When AgBi2TaS6 in Pmc21 is calculated with r²SCAN+rVV10, the heat of formation is -0.56 eV per atom. We ran DD-RSH-CAM with spin-orbit coupling on CdTe in Im-3 and found that its calculated electronic band gap is 3.37 eV. In experiments on CdTe (cubic, F-43m), the band gap is 1.45 eV. When In5SnBi3 in P-43m is calculated with r²SCAN+rVV10, the heat of formation is 0.03 eV per atom. When NbNi2Si in Cmcm is calculated with r2SCAN meta-GGA, the volume per atom is 12.7 Å³ per atom. We ran HSE06 hybrid DFT on Ir3Ga2ScFe6O18 in P-31m and found that its calculated electronic band gap is 1.15 eV. When Al3ScN4 in Pm-3m is calculated with r2SCAN meta-GGA, the bulk modulus K is 250 GPa. When VAl2Cd4Li5S12 in P-4 is calculated with r2SCAN meta-GGA, the volume per atom is 21.8 Å³ per atom. When Co4PdS5 in I-4 is calculated with GGA-PBEsol, the heat of formation is -0.42 eV per atom. When calcium-ferrite-type Cr2CaO4 is calculated with r²SCAN+U, the volume per atom is 10.2 Å³ per atom. Experimentally, it has a volume of 10.23 Å³/atom (diffraction). When VSc2ON2 in Immm is calculated with r2SCAN meta-GGA, the calculated density is 4.82 g/cm³, the decomposition energy (negative if stable) is 77 meV/atom and the atomization energy per atom is 6.48 eV per atom. When NiMn2 in Immm is calculated with r2SCAN meta-GGA, the shear modulus G is 53 GPa and the Young modulus is 137 GPa. We ran r²SCAN+U on TiCrO4 in I-4 and found that its calculated minimum vertical gap between the valence and conduction bands is 0.30 eV. We ran r2SCAN meta-GGA on FeSc in C2/m (remark: the magnetic order is undecided) and found that its largest atomic magnetic moment is 2.57 μB, its magnetisation μ0M is 0.58 T, its magnitude of the spin polarisation of the Fermi-level density of states is 2 % and its E(lowest non-FM order) − E(FM) is 2 meV per magnetic atom. We ran r²SCAN+rVV10 on Zr2YTe3 in Cm (remark: the magnetic order is undecided) and found that its magnetic moment is 0.12 μB/atom. We ran r²SCAN+rVV10 on MoZr2O7 in P4/mbm and found that its calculated density is 5.37 g/cm³, its decomposition energy (negative if stable) is 266 meV/atom and its atomization energy per atom is 6.65 eV per atom. When Ag4WTe4 in P-43m is calculated with r²SCAN+rVV10, the magnetic moment is 0.22 μB/atom. When VCr4CuS8 in F-43m (transition: Curie) is calculated with r²SCAN fit to orders, the MFA Curie temperature from a fit to different magnetic orderings is 340 K, the paramagnetic Curie temperature θp by total-energy mapping of magnetic orders is 299 K, the width of the magnon spectrum from mapping the energies of magnetic orders onto a spin model is 136 meV and the spin stiffness D (fit to magnetic orderings) is 163 meV Å². We ran r²SCAN+rVV10 on V2OS3 in P2_1/m and found that its calculated density is 3.52 g/cm³, its decomposition energy (negative if stable) is 95 meV/atom, its atomization energy per atom is 5.04 eV per atom and its DOS(EF) is 0.16 per eV per atom. When Ti4Cr2FeLi11O18 in C2/m is calculated with r²SCAN+U, the magnetic moment is 0.00 μB/atom. When V4CaO9 in P4/n is calculated with r²SCAN+U, the bulk modulus K is 65 GPa. We ran r2SCAN meta-GGA on Pb2Ra5Po2Te2 in R-3m and found that its volume per atom is 46.9 Å³ per atom. We ran HSE06 hybrid DFT on MgBeTe2 in P3m1 and found that its calculated minimum vertical gap between the valence and conduction bands is 2.63 eV. We ran r2SCAN meta-GGA on Rh3O6H in Pmn2_1 and found that its bulk modulus K is 216 GPa. We ran r2SCAN meta-GGA on CaPtH6 in F-43m and found that its shear modulus G is 14 GPa and its Young modulus is 37 GPa.